{"formula": "LiI", "sg": "Fm-3m", "xc": "DFT-PBEsol", "lattice constant a [Å]": 5.903, "measured": "a = 6 Å (rock salt, X-ray diffraction)"}
{"formula": "Na2CdGe2S6", "sg": "Cc, no. 9", "xc": "r²SCAN+D4", "volume [Å³ per atom]": 24, "measured": "volume 23.99 Å³/atom (296 K, diffraction)"}
{"formula": "silver(I) iodide", "sg": "F-43m, no. 216", "xc": "r²SCAN+D4", "static permittivity": 6, "measured": "static permittivity 7 (zinc blende)"}
{"formula": "KAsSe2", "sg": "Cc", "xc": "HSEsol", "lattice constant a [Å]": 7.737, "lattice constant b [Å]": 10.727, "lattice constant c [Å]": 12.539, "cell angle β [degrees]": 107.18}
{"formula": "NaYbP2S6", "sg": "P-1", "xc": "DFT-PBE", "lattice constant a [Å]": 7.034, "lattice constant b [Å]": 7.262, "cell angle α [degrees]": 86.50, "cell angle β [degrees]": 87.64, "cell angle γ [degrees]": 88.55}
{"formula": "lithium tungsten oxide-I", "xc": "MS2", "calculated band gap [eV]": 5.4, "measured": "optical gap 4.1 eV (direct allowed Tauc fit, UV-Vis Kubelka-Munk Tauc plot)"}
{"formula": "Ga4SnSe7", "sg": "Pc", "xc": "optB86b-vdW", "energy of formation [eV per atom]": -0.6}
{"formula": "2H-molybdenum(IV) selenide", "xc": "vdW-DF3-opt2", "lattice constant a [Å]": 3.297, "lattice constant c [Å]": 12.966, "measured": "a = 3.289, c = 12.96 Å (2H hexagonal, single crystal, single-crystal XRD)"}
{"formula": "inverse Heusler Fe2CoSi", "xc": "revPBE", "spin moment of Fe [μB]": 2.67, "spin moment of Co [μB]": 1.07}
{"formula": "Rh2TiSn", "sg": "I4/mmm, no. 139", "xc": "PBE+D3", "lattice constant a [Å]": 4.093, "lattice constant c [Å]": 7.314}
{"formula": "CsDyZnTe3", "sg": "Cmcm, no. 63", "xc": "HSEsol", "volume [Å³ per atom]": 35, "measured": "volume 35.46 Å³/atom (153 K, diffraction)"}
{"formula": "BaFeF4", "sg": "Cmc21, no. 36", "xc": "r²SCAN+D4", "lattice constant a [Å]": 4.299, "lattice constant b [Å]": 14.785, "lattice constant c [Å]": 5.663, "measured": "a = 4.24, b = 14.873, c = 5.834 Å (diffraction, on the paper's own axes)"}
{"formula": "dinickel boride", "sg": "I4/mcm, no. 140", "xc": "rev-vdW-DF2", "lattice constant a [Å]": 4.952, "lattice constant c [Å]": 4.253, "measured": "a = 4.99, c = 4.244 Å (CuAl2 type)"}
{"formula": "C15 ZrFe2", "sg": "Fd-3m, no. 227", "xc": "r²SCAN+rVV10", "spin moment of Zr [μB]": 0.71, "spin moment of Fe [μB]": 2.48, "measured": "ordered moment -0.32 μB (single crystal, for Zr, 4.2 K, polarized and unpolarized neutron diffraction), ordered moment 1.56 μB (MgCu2 type, for Fe)"}
{"formula": "neodymium orthophosphate", "sg": "P21/c, no. 14", "xc": "DFT-r2SCAN", "remark": "4f levels left out", "calculated band gap [eV]": 6.3}
{"formula": "sulvanite-type copper niobium sulfide", "case": "on the r2SCAN structure", "xc": "HISS", "calculated band gap [eV]": 3.0}
{"formula": "La2ZrS5", "sg": "Pnma, no. 62", "xc": "rev-vdW-DF2", "energy of formation [eV per atom]": -2.1}
{"formula": "LaTi2Al20", "sg": "Fd-3m", "xc": "AM05", "lattice constant a [Å]": 14.622, "measured": "a = 14.771 Å (298 K, diffraction)"}
{"formula": "pyrochlore KOs2O6", "xc": "DFT-PBEsol", "energy of formation [eV per atom]": -1.3}
{"formula": "aluminium nitride", "xc": "OFR2", "elastic constant C33 [GPa]": 366, "elastic constant C44 [GPa]": 112, "elastic constant C66 [GPa]": 125, "measured": "C33 388.5 GPa (single crystal, ultrasonic pulse-echo), C44 118 GPa, C66 131 GPa (single crystal, ultrasonic pulse-echo)"}
{"formula": "α-quartz-type gallium orthoarsenate", "sg": "P3121, no. 152", "xc": "rVV10", "isotropic shear modulus [GPa]": 19.9, "isotropic Young's modulus [GPa]": 50.7, "isotropic Poisson's ratio": 0.277, "elastic constant C11 [GPa]": 53.3, "elastic constant C12 [GPa]": 23.8, "elastic constant C13 [GPa]": 25.5, "measured": "C11 59.32 GPa (single crystal, Brillouin spectroscopy), C12 21.1 GPa (single crystal, Brillouin spectroscopy)"}
{"formula": "chalcopyrite cadmium silicon diarsenide", "sg": "I-42d, no. 122", "case": "on the r2SCAN structure", "xc": "DD-r²SCANH with spin-orbit coupling", "calculated band gap [eV]": 1.4, "measured": "band gap 1.6 eV"}
{"formula": "La2S3", "sg": "Pnma", "xc": "AM05", "volume [Å³ per atom]": 24, "measured": "volume 25.78 Å³/atom (diffraction)"}
{"formula": "tetraberyllium boride", "sg": "P4/nmm, no. 129", "xc": "B3LYP", "bulk modulus [GPa]": 140, "measured": "bulk modulus 132 GPa (ceramic, contains BeO and BeB2 impurities, some porosity)"}
{"formula": "InSb2S4Cl", "sg": "C2/m", "xc": "DFT-r2SCAN", "energy of formation [eV per atom]": -0.6}
{"formula": "Na6Si3OS8", "sg": "P21/c, no. 14", "xc": "DFT-PBEsol", "lattice constant a [Å]": 6.778, "lattice constant b [Å]": 14.333, "lattice constant c [Å]": 17.421, "cell angle β [degrees]": 112.30}
{"formula": "CsCdInTe3", "sg": "C2/c, no. 15", "xc": "BLYP", "lattice constant a [Å]": 13.243, "lattice constant b [Å]": 13.242, "lattice constant c [Å]": 25.419, "cell angle β [degrees]": 97.48}
{"formula": "perovskite potassium cobalt trifluoride", "sg": "Pm-3m, no. 221", "xc": "PBEsol+U, on the crystal relaxed again in that, with a U of 3.32 eV on Co", "highest phonon at Γ with LO-TO splitting [cm⁻¹]": 524}
{"formula": "cubic perovskite CsCaCl3", "sg": "Pm-3m", "case": "on the r2SCAN+rVV10 structure", "xc": "B3LYP", "calculated band gap [eV]": 7.2}
{"formula": "In2BP3O12", "sg": "P63/m, no. 176", "xc": "DFT (LDA)", "volume [Å³ per atom]": 12, "measured": "volume 12.42 Å³/atom (293 K, diffraction)"}
{"formula": "tetragonal sodium tetrahydroborate", "sg": "P42/nmc, no. 137", "xc": "HSEsol", "bulk modulus [GPa]": 22, "measured": "bulk modulus 22.2 GPa (tetragonal)"}
{"formula": "Tb4GaSbS9", "sg": "Aea2, no. 41", "case": "on the r2SCAN structure", "xc": "LC-ωPBE", "remark": "4f levels left out", "calculated least direct gap [eV]": 7.95, "measured": "band gap 2.44 eV (orthorhombic)"}